DFT results

## monoclinic WMoS₂Se₂ (No. 6), neutral Mo antisite on the W site (next to 4 S and 2 Se), 24-atom cell, from the pure elements
SevenNet-l3i5+D3(BJ) (machine-learned potential) results
ΔEf: -0.21 eV

## tetragonal Mo₂Cr (No. 139)
rVV10 results
remark: doubtful: it includes the strain energy of another functional's geometry
formation energy: 0.08 eV atom⁻¹

## monoclinic Pb₆S₅Se (No. 12)
GGA-PBE results
remark: doubtful: it includes the strain energy of another functional's geometry
formation energy: -0.55 eV atom⁻¹

## rhombohedral InGaZnO₄ (No. 160), neutral O vacancy defect (next to 3 Ga), 28-atom cell
HSE06@PBE results
calculated max. energy gap near EF: 2.290 eV
calculated energy gap between occupied and unoccupied states: 2.290 eV
expt.: undoped InGaZnO4 (R-3m): band gap = 3.27 eV (powder, optical gap)

## orthorhombic SnGeO₄ (No. 65)
DFT-LDA results
cell volume per atom: 10.5 Å^3/atom

## tetragonal LaCu₂Si₂ (No. 139), (100) slab, 6.2 Å film
GGA-PBEsol results
specific surface energy: 1.65 J m⁻²

## orthorhombic LiGaSSe (No. 31), (100) slab, 9.7 Å film
HSE06@PBE results
ionization potential (IP): 6.42 eV

## trigonal HfMoSe₄ (No. 164), substitutional Sb impurity at the Se site (site 2 of 4), 12.5% Sb
DFT-LDA results
density of electronic states g(E) within roughly 0.4 eV on either side of the Fermi level: 0.254 states/eV per atom